{"formula": "wolframite-type MgWO4", "sg": "P2/c", "case": "+2% biaxial strain in the (001) plane", "xc": "PBEsol", "volume [Å³ per atom]": 11.2, "expt.": "unstrained MgWO4 (P2/c): volume 10.98 Å³/atom (diffraction)"}
{"formula": "K2SrTa2O7", "sg": "I4/mmm", "xc": "PBEsol", "volume [Å³ per atom]": 14.3, "expt.": "volume 14.42 Å³/atom (diffraction)"}
{"formula": "3R-WS2", "sg": "R3m", "case": "+3.6% uniaxial strain along [11-20]", "xc": "GFN1-xTB (tight binding)", "remark": "doubtful: it relaxed to a cell whose proportions differ from the given one's by over 8%", "volume [Å³ per atom]": 17.3, "expt.": "unstrained WS2 (R3m): volume 17.74 Å³/atom (diffraction)"}
{"formula": "niobium(II) oxide (NbO)", "sg": "Pm-3m", "case": "2.5 GPa", "xc": "r2SCAN+D3(BJ)", "volume [Å³ per atom]": 12.3, "expt.": "NbO (Pm-3m) at ambient pressure: volume 12.44 Å³/atom (diffraction)"}
{"formula": "MgSiSb2", "sg": "I-42d", "xc": "AM05", "volume [Å³ per atom]": 30.2}
{"formula": "Lu2Sc3AgSe8", "sg": "R3m", "xc": "BEEF-vdW", "volume [Å³ per atom]": 27.3}
{"formula": "elemental nitrogen (N)", "sg": "Immm", "case": "3 GPa", "xc": "MACE-MPA-0+D3(BJ) (machine-learned potential)", "remark": "doubtful: it relaxed to a cell whose proportions differ from the given one's by over 8%", "volume [Å³ per atom]": 17.3}
{"formula": "MgTaAu2", "sg": "Pmmm", "xc": "HSE03+SOC", "volume [Å³ per atom]": 17.4}